Computed values

compound	symmetry	system	theory	remark	result	observed
stannite Cu2HgSiTe4	I-42m	As substituting for Te, 1 in 16	DFT-r2SCAN	-	substitution energy 0.50 eV	-
In5Ge	-	slab model of the (010) surface, ~8 Å thick, outermost In replaced by Ga	DFT-PBEsol	doubtful	density of states within about 0.2 eV of the Fermi level 0.415 states/eV per atom	-
NbWMo4	Cmm2	(100) surface, 4.7 Å film	rev-vdW-DF2	-	density of states within about 0.2 eV of the Fermi level 1.076 states/eV per atom	-
Au5Hf	Cmmm, no. 65	-	r2SCAN+SOC	-	density of states within about 0.2 eV of the Fermi level 0.426 states/eV per atom	-
Hf3ZrS7Te	P3m1	P substituting for S (site 4 of 7), 1 in 28	MS-B86bl	-	density of states within about 0.4 eV of the Fermi level 0.168 states/eV per atom	-
Al8LaMg3	P3m1, no. 156	germanium at the aluminum position (site 1 of 4), dopant: Ge, 4.17%	DFT-HSE06	-	density of states within about 0.4 eV of the Fermi level 0.345 states/eV per atom	-
ordered Cd0.75Zn0.25S	Cc, no. 9	neutral missing cadmium atom (site 3 of 3), 32-atom supercell	DFT-PBEsol	doubtful: the moment doesn't fit the electron count, so bands are partly filled on this k-mesh	net spin moment of the cell 0.972 μB; largest spin moment on one atom 0.210 μB	-
Mg4MnNi7	Cmm2	close pair	DFT (LDA)	doubtful: it includes the strain energy of another functional's geometry	interaction energy of the pair (negative for attraction) 0.227 eV	-
WFe4Al	F-43m	neutral Al-on-W antisite, 24-atom cell, from the pure elements	DFT-r2SCAN	-	defect formation energy -0.65 eV	-
1T-cobalt diselenide	-	isolated sheet, 3L	DFT (LDA)	-	density of states within about 0.2 eV of the Fermi level 0.702 states/eV per atom	-
V2CS	R-3m	-	DFT-PBEsol	-	elastic Debye temperature 706.6 K	-
(11-20) RhCoLa2O6 surface	R-3, no. 148	8.4 Å thick film	DFT-HSE06	doubtful	computed band gap 1.51 eV	-
AgRh3Ba8	R-3m, no. 166	neutral missing barium atom (next to 1 Ag and 2 Rh), 24-atom supercell	optB88-vdW	-	density of states within about 0.4 eV of the Fermi level 0.686 states/eV per atom	-
IrFeCaP2	I-4m2, no. 119	-	DFT-PBEsol	-	elastic constant C33 170.5 GPa; elastic constant C44 93.00 GPa; Poisson's ratio (Hill average) 0.218; longitudinal speed of sound in a polycrystal 5.777 km/s; transverse speed of sound in a polycrystal 3.468 km/s; elastic Debye temperature 466.1 K	-
GaTiF5	C2/c, no. 15	neutral missing gallium atom, 28-atom cell, chemical potentials of the pure elements	DFT-HSE06	doubtful: it includes the strain energy of another functional's geometry	defect formation energy 0.87 eV	-
(10-11) Sn4AgAu2 surface	R-3m, no. 166	7.8 Å thick film	DFT-r2SCAN	-	work function 4.23 eV	-
ordered W0.75Mo0.25Se2	P-6m2, no. 187	tellurium at the selenium position (site 4 of 4), site fraction 1/24	r2SCANh	-	computed widest gap near the Fermi level 1.382 eV; computed gap between filled and empty levels 1.382 eV	-
Os2TaMg	P4/mmm, no. 123	-	vdW-DF-cx	-	volume 15.4 Å³/atom	-
chalcopyrite CuBS2	-	tin at the copper position, site fraction 1/8	r2SCAN+rVV10	-	computed widest gap near the Fermi level 0.518 eV; computed gap between filled and empty levels 0.000 eV	undoped CuBS2 (I-42d): band gap = 3.61 eV (powder, UV-Vis diffuse reflectance)
(0 1 0) ordered In0.8Al0.2P0.4Sb0.6 surface	Cm, no. 8	4.4 Å thick film	DFT-PBEsol	-	ionization energy 5.10 eV	-
(11-20) KClF6 surface	R-3, no. 148	7.5 Å thick film	DFT-r2SCAN	-	computed band gap 3.40 eV	-
Pt3Fe	P6_3/mmc, no. 194	neutral missing platinum atom, 24-atom supercell	r2SCAN+rVV10	doubtful	net spin moment of the cell 27.61 μB	-
(0 1 0) AlGa2BAs4 surface	Cm, no. 8	9.6 Å thick film	DFT-r2SCAN	-	ionization energy 5.22 eV	-
SnCuZr	P31m, no. 157	neutral copper-on-zirconium antisite, 27-atom supercell	r2SCAN+SOC	-	density of states within about 0.4 eV of the Fermi level 0.409 states/eV per atom	-